Computed values

With DFT-HSE06, we obtain for In3As2P [I-4m2] a computed min. direct gap of 0.73 eV. In the lab, In3As2P (alloy, F-43m) shows a band gap of 0.7 eV (0 K, transmission edge and photoluminescence).